Simulation summary

Sc<sub>2</sub>C in P-3m1, substitutional Mg on the Sc site, 1 in 18 by r²SCAN+SOC → density of states within about 0.4 eV of the Fermi energy 0.670 states/eV per atom
CoOsF<sub>6</sub>(11-20) surface in R-3, 5.2 Å film by HSE06 → computed E<sub>gap</sub> 2.47 eV
PdNi<sub>3</sub> in C2/m by PBEsol (remark: without LO-TO splitting) → top zone-centre optical mode 290 cm^-1
SrCaZn<sub>2</sub>O<sub>4</sub> in Pmn2<sub>1</sub> by r²SCAN → average electron effective mass 0.35 m_0
TaPt<sub>2</sub>Si<sub>3</sub> in Pmc2<sub>1</sub> by PBEsol → bulk modulus K 200 GPa
Sr<sub>2</sub>Ag<sub>6</sub>In in P-3m1 by HSE06 → bulk modulus K 49 GPa
CrIr(101) surface in P4/mmm, 6.4 Å film by PBEsol+SOC (remark: doubtful) → surface energy σ 2.80 J m⁻²
ZnAs<sub>2</sub>(001) surface in P2<sub>1</sub>/c, 7.8 Å film by PET-MAD-S 1.6+D3(BJ) (machine-learned potential) → surface energy σ 0.84 J m⁻²
TiSiC<sub>2</sub>(11-20) surface in P3m1, 9.7 Å film by LDA → ionization potential (IP) 4.50 eV
TaWMo3 in I4mm, V substituting for W, 1 in 5 by PET-OMAD-S (machine-learned potential) → substitution energy -0.27 eV
Ti<sub>3</sub>Ge in Pm-3n, substitutional Zn on the Ge site, 1 in 8 by HSE06 → density of states within about 0.4 eV of the Fermi energy 0.994 states/eV per atom
Hf2Te3 in P21/m, (100) surface, 13.9 Å film by LDA (remark: doubtful) → density of states within about 0.2 eV of the Fermi energy 0.334 states/eV per atom
Cs<sub>2</sub>HfBr<sub>4</sub>ClI in I4mm by PBEsol → heat of formation -1.81 eV atom⁻¹
Bi<sub>4</sub>Se<sub>3</sub>S<sub>5</sub> in Cm by rev-vdW-DF2 (remark: doubtful) → average electron effective mass 0.34 m_0
CdZn<sub>2</sub>S<sub>3</sub> in Imm2, substitutional Ag on the Cd site, 1 in 5 by r²SCAN+D3(BJ) → computed largest eigenvalue gap in the neighborhood of the Fermi level 2.059 eV, computed E<sub>LUMO</sub> − E<sub>HOMO</sub> 0.000 eV
HfZrN<sub>2</sub> in Pmmn, neutral Hf vacancy, 32-atom cell by r²SCAN → density of states within about 0.4 eV of the Fermi energy 0.262 states/eV per atom
Zn<sub>3</sub>STe<sub>2</sub> in Cc by r²SCAN → harmonic mean of the directional hole effective masses 0.320 m_0
HHgOF in P2<sub>1</sub>2<sub>1</sub>2<sub>1</sub>, substitutional N on the O site, 1 in 8 by r²SCAN+D3(BJ) → substitution energy 3.69 eV
Zr3Se in I-4 by HSE06 → density of states within about 0.4 eV of the Fermi energy 0.581 states/eV per atom
In6NSbP2As2 in Cm by PET-MAD-S 1.6 (machine-learned potential) → cell volume per atom 26.0 Å^3/atom
delafossite YCuO<sub>2</sub> in R-3m, substitutional Nb on the Cu site, 14.3% Nb by DD-RSH-CAM (remark: doubtful: the cells may differ in a second way, such as a distortion that only some of them made, so their differences needn't come from the stated change) → computed largest eigenvalue gap in the neighborhood of the Fermi level 1.868 eV, computed E<sub>LUMO</sub> − E<sub>HOMO</sub> 1.868 eV, max. atomic spin moment m<sub>s</sub> 0.854 Bohr magnetons [experiment: undoped YCuO2 (phase not stated): optical gap = 3.5 eV]
orthorhombic CuGeO<sub>3</sub> in Pmma by r²SCAN+rVV10 (remark: not the ground state) → computed largest eigenvalue gap in the neighborhood of the Fermi level 0.996 eV, computed E<sub>LUMO</sub> − E<sub>HOMO</sub> 0.996 eV [experiment: optical gap = 3.5 eV (roughly, at an unstated temperature, from the absorption edge)]
Ca<sub>2</sub>Pt<sub>4</sub>ZnSn<sub>3</sub> in P-4m2, neutral Sn vacancy (4-fold site), 30-atom cell by AM05 → density of states within about 0.4 eV of the Fermi energy 0.504 states/eV per atom
CaInClBr<sub>2</sub>(110) surface in Cmcm, 12.2 Å film by HISS → ionization potential (IP) 6.67 eV